First-principles data

formula; symmetry; case; theory; remark; result; measured
Li2ZnSiTe4; I-42m; -; hybrid DFT (HSE06); -; calculated E_gap 1.82 eV; -
monoclinic Sr5Ga6O14; P2_1/c; N at an interstitial site (N_i); r2SCAN, against HSE06's band edges; -; "donor ionisation energy (EC − ED) 2.67 eV; EA − EV 3.38 eV; depth of the defect's deepest level from the nearer band edge 2.10 eV"; -
tetragonal TbCu4Al8; I4/mmm; -; DFT (r2SCAN); 4f moments left out; net magnetic moment μ 0.00 μB per atom; -
orthorhombic MgCd2Te2S; Imm2; -; r2SCAN+rVV10; -; "mass per unit volume 4.90 g cm⁻³; energy relative to competing phases 105 meV/atom; energy of cohesion 2.90 eV/atom"; -
tetragonal CaPd2Au4; I4/mmm; -; DFT (r2SCAN); -; formation energy -0.46 eV/atom; -
changchengite (BiIrS); -; -; r2SCAN+rVV10; -; "mass per unit volume 12.30 g cm⁻³; energy relative to competing phases -44 meV/atom; energy of cohesion 4.77 eV/atom"; density = 12.41 g/cm³ (pyrite type, 298 K, ordered, X-ray density)
orthorhombic Ti3AsN; Cmcm; (130) surface; DFT (r2SCAN); -; workfunction 3.80 eV; -
ZrNbB2; Amm2; (001) surface; RPBE; -; Ead of N using RPBE -2.51 eV; -
monoclinic Cu16MgCd7Si8S32; Cm; (110) surface; DFT (r2SCAN); -; specific surface energy 0.34 J/m2; -
rhombohedral Nb4Re; R-3m; -; DFT (r2SCAN); -; "mass per unit volume 10.79 g cm⁻³; energy relative to competing phases -14 meV/atom; energy of cohesion 6.85 eV/atom; electronic DOS g(EF) 0.75 per eV per atom"; -
HoRhSn; P-62m; -; DFT (r2SCAN); -; atomic volume 20.6 Å^3/atom; volume = 20.66 Å³/atom (diffraction)
cubic Ag3Sn2Si3P6; I-43m; -; G0W0 from r2SCAN; -; calculated QP gap at the G0W0 level 0.52 eV; -